Simulation summary

orthorhombic Ni4B3 by AM05 → ΔHf -0.36 eV per atom [measured: formation enthalpy -179.1 kJ/mol (orthorhombic, 298 K)]
MnCoNiLi3O6 (C2, #5) by vdW-DF-cx → cell parameter a 4.949 Å, lattice parameter b 8.569 Å, c-axis length 4.992 Å, angle β between lattice vectors a and c 109.40 °
thortveitite-type manganous pyrophosphate by RPBE → Mn spin moment 4.20 μB
rocksalt lead monoselenide by SCAN (remark: too near zero to be told from an imaginary frequency) → TO phonon frequency at Γ 14.9 1/cm [measured: zone-centre TO phonon 44 cm⁻¹ (300 K)]
omega-tungsten diboride by rev-vdW-DF2 → volume 9.2 Å³ per atom [measured: volume 8.91 Å³/atom (diffraction)]
ThCr2Si2-type Pd2BaAs2 by AM05 → cell parameter a 4.456 Å, c-axis length 10.350 Å [measured: a = 4.486, c = 10.315 Å (high-temperature form, ThCr2Si2 type)]
BiCuOSe (P4/nmm) by vdW-DF-cx → volume 17.0 Å³ per atom
layered lithium cobaltate (R-3m, #166), geometry optimized at the r²SCAN+U level by mTASK → calculated lowest direct bandgap 2.39 eV
ZnCr2O4 (Fd-3m) by r2SCAN+rVV10 (remark: the highest of several; with HSE06's ε∞) → ωLO(Γ) 723 1/cm
orthorhombic nickel monosilicide (Pnma, #62) by DFT (r2SCAN) → second-order elastic constant C33 258 GPa, second-order elastic constant C44 121 GPa, second-order elastic constant C66 142 GPa
β-silver monoiodide (P6_3mc, #186), at the r2SCAN+rVV10 geometry by G0W0@r2SCAN → calculated lowest direct bandgap 2.97 eV [measured: band gap 2.8 eV]
FeAl (iron monoaluminide) (Pm-3m, #221) by revPBE → bulk modulus 140 GPa [measured: bulk modulus 152 GPa (B2)]
LaCuOS (P4/nmm) by DFT (PBE) → volume 17.1 Å³ per atom [measured: volume 17.00 Å³/atom (diffraction)]
cubic tin monotelluride, at the r2SCAN geometry by hybrid DFT (HSE06) (remark: on the structure from r²SCAN) → ε_inf 42.6 [measured: electronic permittivity 45]
chalcopyrite CGSe (I-42d, #122), at the r2SCAN geometry by LC-ωPBE → calculated lowest direct bandgap 5.81 eV [measured: band gap 1.7 eV (chalcopyrite, direct)]
Sr2V3O18Se5 (Pnma, #62) by r2SCAN+D3 (remark: in its own antiferromagnetic order) → magnetic moment 0.00 Bohr magnetons per atom
MoOCl2 (molybdenum oxide dichloride) (C2/m, #12) by r2SCAN0 (remark: in its own antiferromagnetic order) → magnetic moment 0.00 Bohr magnetons per atom
In2Ag2GeSe6 (Cc, #9) by r2SCANh → volume 26.8 Å³ per atom [measured: volume 25.76 Å³/atom (diffraction)]
PdIn (Pm-3m) by r2SCAN0 → ΔHf -0.76 eV per atom [measured: formation enthalpy -122.8 kJ/mol, or -0.6364 eV/atom (powder, 320 K, liquid-tin solution calorimetry)]
D019 Mg0.75Cd0.25 by revTPSS → cell parameter a 6.246 Å, c-axis length 5.050 Å [measured: a = 6.26, c = 5.07 Å (DO19)]
orthorhombic palladium diselenide by DFT (PBE) → cell parameter a 5.778 Å, lattice parameter b 5.933 Å, c-axis length 8.716 Å [measured: a = 5.741, b = 5.866, c = 7.691 Å (powder, on the paper's own axes)]
rocksalt samarium(II) telluride, explicit 4f valence electrons by DFT (PBEsol) → ΔHf -1.67 eV per atom
Nd2Zr2O7 (neodymium zirconium oxide) (Fd-3m, #227) by PBE+D3 (remark: 4f levels left out) → calculated bandgap 3.55 eV
orthorhombic iron diselenide by B3LYP → shear modulus (isotropic average) 84.8 GPa, effective isotropic Young modulus Y 193 GPa, isotropic Poisson's ratio 0.140, second-order elastic constant C11 218 GPa, second-order elastic constant C12 25.4 GPa, second-order elastic constant C13 46.0 GPa
ZrSe3 (zirconium triselenide) (P2_1/m, #11) by r2SCAN0 → low-frequency dielectric constant 10.3
mixed-valence perovskite AuCsI3 by r2SCANh → calculated bandgap 1.25 eV [measured: optical gap 1.31 eV (distorted perovskite, optical reflectivity)]
monoclinic Berthollet's salt by DFT (PBE) → calculated lowest direct bandgap 5.43 eV [measured: band gap 8.0 eV (reflection and photoemission yield spectra)]
Mg2Si (Fm-3m) by DFT (PBEsol) → calculated bandgap 0.11 eV [measured: band gap 0.77 eV (antifluorite, 0 K, indirect)]
Nb3Se5Cl7 (P2_1/m, #11) by optB86b-vdW → volume 24.7 Å³ per atom [measured: volume 24.81 Å³/atom (diffraction)]
L12 YPt3 (Pm-3m) by r2SCAN0 → cell parameter a 4.075 Å [measured: a = 4.069 Å (diffraction)]
gamma-CsPbI3 (Pnma) by DFT (r2SCAN) → cell parameter a 9.072 Å, lattice parameter b 12.575 Å, c-axis length 8.562 Å [measured: a = 10.434, b = 4.79, c = 17.761 Å (293 K, diffraction, on the paper's own axes)]
BaMnO3 (barium manganese trioxide) (P6_3mc, #186) by PBE+D3 (remark: of the electrons alone, at long wavelengths) → refractive index n 2.41, birefringence δ 0.805